## YNbO4 (space group P21), (100) surface, 10.2 Å film
DFT (PBE) results
ionization potential: 6.93 eV

## NiSi (space group Pmmn), (100) surface, 10.4 Å film
r2SCAN meta-GGA results
electronic density of states near the Fermi level (within about 0.2 eV): 0.364 states/eV per atom

## orthorhombic AlAs<sub>3</sub>GaIn (space group Imm2), (010) face, 6.2 Å film
HSE06@PBE results
electron affinity: 4.50 eV

## Li2AuCd (space group Fm-3m), In substituting for Cd, 1 in 8
DFT-LDA results
electronic density of states near the Fermi level (within about 0.4 eV): 0.293 states/eV per atom

## trigonal AuIn<sub>2</sub>Ni<sub>2</sub> (space group P3m1)
DFT (PBEsol) results
V/N: 16.6 Å³/atom

## tetragonal Hf<sub>2</sub>SSe<sub>3</sub>Si<sub>4</sub>Zr<sub>2</sub> (space group I4mm)
DFT (PBE) results
V/N: 18.5 Å³/atom

## tetragonal Cu<sub>2</sub>Ge<sub>2</sub>La (space group I4/mmm), (100) face, 8.5 Å film
DFT (PBEsol) results
remark: doubtful: it includes the strain energy of another functional's geometry
specific surface energy: 1.50 J m-2

## rock-salt InN, (001) face, 4.7 Å film
DFT (PBE) results
electronic density of states near the Fermi level (within about 0.2 eV): 0.093 states/eV per atom

## cubic Ag<sub>3</sub>Tl (space group Fm-3m)
PBE+D3(BJ) results
remark: doubtful: the cell and its end members may not have kept one structure
ΔE<sub>mix</sub> vs. Im-3m Tl and Im-3m Ag: 81.65 meV atom⁻¹

## CoPtCu5 (space group Cm)
DFT (PBEsol) results
formation energy: 0.03 eV atom⁻¹

## In2Al3B3N8 (space group Pm)
PET-OMAD-S (machine-learned potential) results
V/N: 9.6 Å³/atom

## monoclinic Al<sub>4</sub>BaGe<sub>4</sub>Zr (space group P2/m)
DFT (PBE) results
formation energy: -0.24 eV atom⁻¹

## 3R-S<sub>2</sub>W, freestanding sheet, 4 layers
DFT (PBE) results
remark: doubtful
ionization potential: 4.92 eV
experiment: S2W (R3m): ionisation energy 5.74 eV (film, 1 layer)

## monoclinic GeSi<sub>3</sub>Ti<sub>2</sub> (space group C2), (100) face, 8.4 Å film
r2SCAN meta-GGA results
remark: doubtful: it includes the strain energy of another functional's geometry
specific surface energy: 1.77 J m-2

## SnZnSe2 (space group R3m), Br substituting for Se (next to 3 Sn), 1 in 14
PBE+D3(BJ) results
ΔE<sub>sub</sub>: 0.55 eV

## Ni, (0001) thin film, about 8 Å thick, with Fe for the outermost Ni
DFT (PBE) results
magnetization M: 1.53 μ_B/atom

## orthorhombic O<sub>5</sub>Ta<sub>2</sub> (space group Pmmn), (010) face, 19.5 Å film
SevenNet-0 (machine-learned potential) results
specific surface energy: 0.61 J m-2

## trigonal MgO<sub>6</sub>Zn<sub>5</sub> (space group P3m1), Al at the Zn position (Al<sub>Zn</sub>) (site 2 of 5), 1 in 15
r2SCAN meta-GGA results
ΔE<sub>sub</sub>: -2.60 eV

## orthorhombic Al<sub>2</sub>AsP (space group Pmn2<sub>1</sub>), (100) face, 7.9 Å film
HSEsol results
calculated direct gap E<sub>g</sub>,dir: 1.905 eV

## spinel Mg<sub>2</sub>O<sub>4</sub>Si
MACE-MPA-0 (machine-learned potential) results
formation energy: -2.89 eV atom⁻¹
experiment: formation enthalpy -2130 kJ/mol (298.15 K)

## ZnSiCl6, sheet
DFT-LDA results
electron affinity: 3.92 eV

## hexagonal perovskite Cl<sub>3</sub>NiRb, Cu at the Ni position (Cu<sub>Ni</sub>), 1 in 6
DFT (PBEsol) results
remark: doubtful: the moment doesn't fit the electron count, so bands are partly filled on this k-mesh
calculated max. energy gap near E<sub>F</sub>: 0.825 eV
calculated E<sub>LUMO</sub> − E<sub>HOMO</sub>: 0.000 eV

## rhombohedral Cs<sub>2</sub>FH (space group R-3m)
HSE06@PBE results
calculated max. energy gap near E<sub>F</sub>: 4.350 eV
calculated E<sub>LUMO</sub> − E<sub>HOMO</sub>: 4.350 eV

## monoclinic As<sub>6</sub>GaIn<sub>5</sub> (space group Cm)
DFT (PBE) results
V/N: 28.6 Å³/atom